DFT results

| Compound | Symmetry | Case | Method | Remark | Result | experiment |
|---|---|---|---|---|---|---|
| GaAs (gallium arsenide) | P4₂/mnm, #136 | - | PBEsol | - | volume 23.9 Å³/atom | GaAs (F-43m): volume 22.59 Å³/atom (diffraction) |
| Ti₃Ni₂Au₃ | P6̄2m, #189 | Hg incorporated on the Au sublattice (HgAu), 1 in 9 | rev-vdW-DF2 | doubtful: it includes the strain energy of another functional's geometry | energy of substitution 0.83 eV | - |
| Mg2BrI3 | Pm | neutral I vacancy (site 1 of 3), 24-atom cell, from the pure elements | rVV10 | - | defect formation enthalpy ΔH_f 3.61 eV | - |
| LaRhAsF | P4/nmm, #129 | (1 0 0)-oriented surface, 12.0 Å film | HSE06 | - | computed energy band gap 0.00 eV | - |
| Ti₂RuB₂ | P4/mbm, #127 | neutral Ti-site vacancy (VTi), 30-atom cell, from the pure elements | HSE06 | doubtful: it includes the strain energy of another functional's geometry | defect formation enthalpy ΔH_f 6.02 eV | - |
| NbS (niobium monosulfide) | P3̄m1, #164 | Sn incorporated on the Nb sublattice (SnNb), 1 in 18 | TM | - | density of states N(E) averaged over approximately E_F ± 0.4 eV 0.585 states/eV per atom | - |
| Pd₂Au₂Cu | C2/m, #12 | (1 1 0)-oriented surface, 10.6 Å film | optB88-vdW | - | workfunction 5.17 eV | - |
| MoW3Au8 | Imm2 | - | r²SCAN | - | density of states N(E) averaged over approximately E_F ± 0.4 eV 0.718 states/eV per atom; enthalpy of mixing ΔH_mix from the Cmcm end members MoAu₂ and WAu₂ -1.072 meV per atom | - |
| BaSrTl₄S₄ | P2/m, #10 | - | rev-vdW-DF2 | - | conduction-band effective mass 0.31 m0 | - |
| ordered Mg₀.₂₅Hg₀.₇₅Te | R3m, #160 | (112̄0)-oriented surface, 11.5 Å film | HSEsol | - | E_vac − E_CBM 4.23 eV | - |
| Au6Ag2In | C2/m | - | HISS | - | computed energy band gap 0.00 eV | - |
| Ti6NiAs2 | - | (10-10) film, about 12 Å thick (on the ordered crystal's own axes), with Hf for the outermost Ti | PBEsol | doubtful | density of states N(E) averaged over approximately E_F ± 0.2 eV 0.973 states/eV per atom | - |
| TaMo₃Se₈ | Pm, #6 | - | rVV10 | - | bulk modulus 50 GPa | - |
| MnS₂ (manganese disulfide) | P3̄m1, #164 | two-dimensional crystal, 2 layers | HSE06 | doubtful | computed energy band gap 0.41 eV | bulk MnS2 (Pa-3): band gap 2.0 eV (approximate value quoted from Zhou et al.) |
| delta′-niobium nitride | - | Ga incorporated on the Nb sublattice (GaNb), 1 in 24 | HSE06 | doubtful: it includes the strain energy of another functional's geometry | energy of substitution 4.38 eV | - |
| Y₄Ir₃Au | P4/mmm, #123 | Ta incorporated on the Y sublattice (TaY) (13-fold site), 12.5% Ta | OFR2 | - | density of states N(E) averaged over approximately E_F ± 0.4 eV 0.593 states/eV per atom | - |